β-magnesium chloride, +0.5% (0001) biaxial strain by PBEsol+D3(BJ) → electron effective mass 0.36 electron masses
ScIn2GaO6 in R3, no. 146, +1% uniaxial deformation along [1-100] by LDA (remark: doubtful) → hole mass (harmonic mean over directions) 1.950 m_e
tin carbide in P63mc, no. 186 by PBE → computed band gap 1.0 eV
WCrGe2Si2 in Amm2, no. 38 by SevenNet-0 (machine-learned potential) → volume 14 Å³ per atom
ZrTi3N4 in Imma, no. 74 by r2SCAN → computed band gap 0.0 eV
Fe3Ni in Fm-3m, no. 225, pressure: 6 GPa by PBEsol (remark: doubtful) → density of states within about 0.2 eV of the Fermi level 1.245 states/eV per atom
GaInO3 in R32, -1.5% uniaxial strain along [0001] by MACE-MPA-0+D3(BJ) (machine-learned potential) → volume 11 Å³ per atom; vs lab value: unstrained GaInO3 (P63/mmc): volume = 11.42 Å³/atom (diffraction)
TaTiO4 in Cmmm, no. 65 by HSE06 → magnetic moment 0.2 μB per atom
Ga3P2As in P3m1, no. 156, same cell size and shape as In3P2As by MACE-MPA-0 (machine-learned potential) (remark: without LO-TO splitting) → highest zone-center phonon 269 cm⁻¹
CsCl-type ScPt by PBE → bulk modulus 138 GPa
GeSi2 in C2/m, no. 12 by GW (G0W0@PBE) → computed band gap 1.0 eV
K3ClBr2 in P-6m2, P-6m2 order with 19% unlike pairs by PET-OMAD-S (machine-learned potential) → formation energy -1.9 eV per atom
BaCa2P2 in Cmc21, no. 36 by MACE-MPA-0 (machine-learned potential) → formation energy -1.1 eV per atom
SnMo3S8 in Imm2, no. 44 by PBE+D3(BJ) → volume 19 Å³ per atom
HfPtSi2 in Pmn21, no. 31, -3.6% (001) biaxial strain by rev-vdW-DF2 → computed band gap 0.0 eV
AlB2-type zirconium diboride in P6/mmm, no. 191, -3.6% (0001) biaxial strain by PBE → lattice constant a 3.054 Å, lattice constant c 3.609 Å, density 6.427 g/cm³, mean distance to the nearest neighbour 2.017 Å, shortest distance from B to its first shell of neighbours 1.763 Å, longest distance from B to its first shell of neighbours 1.763 Å; vs lab value: unstrained ZrB2 (hexagonal, P6/mmm): a = 3.169, c = 3.53 Å; unstrained ZrB2 (hexagonal, hP3, P6/mmm): density = 6.1 g/cm³
Pt2CuAl in P4/mmm, no. 123, -1.5% uniaxial deformation along [110] by PET-OMAD-S (machine-learned potential) → volume 14 Å³ per atom
lead iron tantalate in Pmm2, no. 25, pressure: 1.5 GPa by PBE → density of states within about 0.2 eV of the Fermi level 0.265 states/eV per atom, spin polarisation near the Fermi level -52.38 %, largest spin moment on one atom 3.540 μB; vs lab value: Pb2FeTaO6 (alloy, R3m) at ambient pressure: ordered moment = 3.08 μB (for Fe, 10 K, neutron powder diffraction)
LiBSe2 in P3m1, no. 156, -1.5% (0001) biaxial strain by r²SCAN0 (remark: doubtful: the step to a band edge, which was taken from another method's bands, may not hold here) → computed band gap 1.6 eV
Ga2SeS in P3m1, no. 156, P3m1 ordered phase, 0% dissimilar pairs by PBE+D3 (remark: doubtful: it includes the strain energy of another functional's geometry) → energy relative to the P-6m2 order with 33% unlike pairs 0.161 meV/atom
Sr2RuPbO6 in P4/mmm, no. 123 by MACE-MPA-0 (machine-learned potential) → bulk modulus 120 GPa
magnesium iodide, isolated sheet by PBE → electron effective mass 0.41 electron masses
YGaN2 in P-4m2, no. 115, +1.5% uniaxial deformation along [001] by GW (G0W0@PBE) → computed band gap 1.1 eV
SrHgPBr in Pmm2, +1% uniaxial strain along [010] by PBE+D3(BJ) (remark: without LO-TO splitting) → highest zone-center phonon 332 cm⁻¹